Compound; Space group; Case; Theory; Atomic volume [A^3/atom]; measured
LiCo2Si (lithium cobalt silicide); Fm-3m, #225; -; rMS-RPBEl; 10; -
MnRuP4 (manganese ruthenium phosphide); P2/m, #10; -; PET-OMat-S (machine-learned potential); 14; -
ScCu2; Imma; -; GGA-PBEsol; 15; -
A15 V3Sn; Pm-3n; -; r²SCAN+rVV10; 15; volume 14.99 Å³/atom (diffraction)
AgAs2CuO2Th2; P-4m2, #115; -; r²SCAN; 18; -
MoPd2 intermetallic; I4/mmm, #139; -; GGA-PBEsol; 15; -
BaPbZn2Sb2F2; P4mm; 1 + 1 superlattice; GGA-PBEsol; 22; -
Co2NiPdSi4 (cobalt nickel palladium silicide); P1, #1; (1+1) SL; r²SCAN; 12; -
AuGeInS2Se2; C2, #5; (1+1) SL; SevenNet-l3i5 (machine-learned potential); 26; -